Calculated properties

[PBEsol] wurtzite GaSb [P63mc], +3.6% biaxial strain in the (0001) plane: unit-cell parameter a = 4.463 Å, length of lattice vector c = 6.991 Å, crystallographic density Dx = 5.274 g/cm³, average nearest-neighbor distance ⟨dNN⟩ = 2.667 Å, minimum first-shell distance around Sb = 2.667 Å, longest Sb–X distance (X = first-shell neighbor) = 2.706 Å [experiment: unstrained GaSb (F-43m): density 5.6137 g/cm³ (single crystal, 298 K)]
[WC] ThFe2 [Fd-3m, #227], FM: magnetic moment per atom = 0.94 μB/atom
[PBE] ZnSiN2 (zinc silicon nitride) [R3m, #160], (0001) in-plane biaxial strain of -0.8%: unit-cell parameter a = 3.064 Å, length of lattice vector c = 15.73 Å, crystallographic density Dx = 4.730 g/cm³, average nearest-neighbor distance ⟨dNN⟩ = 1.788 Å, minimum first-shell distance around N = 1.661 Å, longest N–X distance (X = first-shell neighbor) = 2.123 Å
[PBEsol] RbFePBr [Cc, #9], +3% axial strain in the [001] direction (remark: doubtful): mean atomic volume = 26.6 Å3/atom
[LDA] CuAu-ordered Ga0.5Al0.5N: mean atomic volume = 10.7 Å3/atom
[WC] LuAlO3 [R3c]: harmonic mean of the directional hole effective masses = 1.755 m₀
[GW (G₀W₀@PBE)] MoSSe [P63mc], +1.5% biaxial strain in the (0001) plane: calculated E_gap = 0.96 eV [experiment: MoSSe (P3m1): optical gap 1.78 eV (film, 1 layer, 0 K, photoluminescence of the neutral exciton)]
[HSE06] Cd2SSe [P3m1], on the lattice of Hg2SSe: calculated E_gap = 1.71 eV
[RPBE] PtPdBr8 [Imm2, #44]: formation energy = -0.34 eV per atom
[AM05] Hf3N2O3 [Cmcm, #63], pressure: 8 GPa: calculated minimum direct energy gap = 3.505 eV
[WC] MoP (molybdenum monophosphide) [Fm-3m, #225] (remark: doubtful: it includes the strain energy of another functional's geometry): relative energy E_rel vs. the WC-type polymorph = 685.3 meV atom⁻¹
[HSE06@PBE] 14H-carborundum: calculated E_gap = 2.74 eV [experiment: SiC (4H, P63mc): band gap 3.26 eV (below 5 K)]
[PBEsol] AgGaHf2O6 [P4/mmm, #123]: mean atomic volume = 13.0 Å3/atom
[PBE+D3(BJ)] CdZnAsI [R3m]: unit-cell parameter a = 4.447 Å, length of lattice vector c = 21.36 Å, crystallographic density Dx = 5.170 g/cm³, average nearest-neighbor distance ⟨dNN⟩ = 2.538 Å
[CHGNet 0.3.0 (machine-learned potential)] GeSSe, sheet: min. optical phonon freq. at Γ (imag. as negative) = 111.4 cm^-1
[GFN1-xTB (tight binding)] SnGe7 [R3m]: mean atomic volume = 25.3 Å3/atom